full-Heusler FeCo₂Si; BEEF-vdW; spin moment of Co 1.43 μB; spin moment of Fe 2.88 μB; vs expt.: ordered moment = 1.2 μB (L2_1 full Heusler, for Co, 300 K, XMCD at L2), ordered moment = 2.6 μB (L2_1 full Heusler, for Fe, 300 K, XMCD at L2)
Heusler SnTiCo₂; BLYP; spin moment of Co 1.07 μB; spin moment of Ti 0.05 μB; vs expt.: ordered moment = 1.03 μB (for Co, Moment per Co)
Al₂Co₃Si₃O₁₂ [Ia3̄d, no. 230]; PBE+D3 (remark: D3 may have made this false); spin moment of Co 2.55 μB
cubic CoSe2 [Pa-3]; vdW-DF-cx; spin moment of Co 0.00 μB
MnCo₂Ge [Fm3̄m, no. 225]; BEEF-vdW; spin moment of Co 1.03 μB; spin moment of Mn 3.05 μB; vs expt.: ordered moment = 0.93 μB (for Co, XMCD), ordered moment = 3.61 μB (for Mn, spin moment, neutron scattering)
rutile CoF₂; LAK; spin moment of Co 2.63 μB; vs expt.: ordered moment = 2.57 μB (for Co, at a low temperature)
Heusler Co2MnSi [Fm-3m]; PBE0; spin moment of Co 1.09 μB; spin moment of Mn 3.38 μB; vs expt.: ordered moment = 0.75 μB (Heusler, for Co), ordered moment = 3.57 μB (Heusler, for Mn)
Heusler SnMnCo₂; OFR2; spin moment of Co 1.02 μB; spin moment of Mn 3.17 μB; vs expt.: ordered moment = 0.75 μB (L2_1, for Co), ordered moment = 4 μB (L2_1, for Mn)
calcite-type CoCO₃; revPBE+D3 (remark: D3 may have made this false); spin moment of Co 2.49 μB
linnaeite (Co₃S₄); DFT-HSE06; spin moment of Co 2.45 μB
perovskite CoKF₃; DFT-PBE; spin moment of Co 2.49 μB; vs expt.: ordered moment = 3.3 μB (perovskite, for Co)
CoPt3 [Pm-3m]; OFR2; spin moment of Co 2.13 μB; spin moment of Pt 0.24 μB; vs expt.: ordered moment = 1.64 μB (L1_2 ordered, for Co, bulk, chemically ordered, polarized neutron scattering), ordered moment = 0.26 μB (for Pt, polarized neutron diffraction)